formula, symmetry, system, method, remark, result, expt.
V9ON8, "P-6m2, #187", spin-orbit: if heavy, "phonons alone in r²SCAN, at 300 K", -, "resistivity due to electron-phonon scattering at 300 K 15.36 μΩ·cm; electron λ_mfp (300 K, r2SCAN, any SOC correction applied) 26.0 nm", -
LiGaS2, Pna21, -, r²SCAN, -, average volume per atom 20.1 Å^3/atom, volume 19.90 Å³/atom (diffraction)
PrZn3P3, "P6_3/mmc, #194", -, HSE06, 4f levels left out, calculated direct band gap 1.64 eV; bandgap calculated with spin–orbit coupling (SOC) 0.44 eV, -
TiGeVO6, "P-42_1m, #113", -, "Meep, on r²SCAN+U with the gap of HSE06", -, wire-grid PER at 193 nm 38.6 dB; transmittance of the wire-grid polariser at a wavelength of 193 nm 28 %, -
potassium tritelluride, "Pnma, #62", -, "r²SCAN+rVV10 with independent particles and HSE06's gap, at long wavelengths", -, Δn(ω→0) in the IPA 1.556; static refractive index in the independent-particle approximation 2.93, -
RaTaNbSe4, "Pbcm, #57", "temperature: 600, bands: hse06, carriers: holes, doping: 19", "strained cells' levels (r²SCAN, without spin-orbit coupling)", -, valence-band deformation potential 2.3 eV, -
Y2S3, C2/m, -, r²SCAN, -, mass per unit volume 3.48 g/cm³; formation energy ΔEcp relative to the most competing phases 36 meV atom⁻¹; atomization energy per atom 5.79 eV/atom, "Y2S3 (P21/m): cohesive energy 5.91 eV per atom (heats of formation); Y2S3 (δ, P21/m): density 3.87 g/cm³"
BaMgSnBi, "I4/mmm, #139", -, r²SCAN+rVV10, -, compression modulus 35 GPa, -
Cd4SbP3, "Pc, #7", -, r²SCAN, -, mass per unit volume 5.89 g/cm³; formation energy ΔEcp relative to the most competing phases 47 meV atom⁻¹; atomization energy per atom 2.23 eV/atom, -
NaYZn2Te4, "P-3m1, #164", -, r²SCAN+rVV10, -, shear modulus G 19 GPa; Young's modulus of elasticity 50 GPa, -
PbCd(BO3)2, "R-3, #148", -, r²SCAN+rVV10, -, average volume per atom 11.2 Å^3/atom, -
Mg6CuAg2In2Al, "P4/mmm, #123", -, r²SCAN, -, compression modulus 59 GPa, -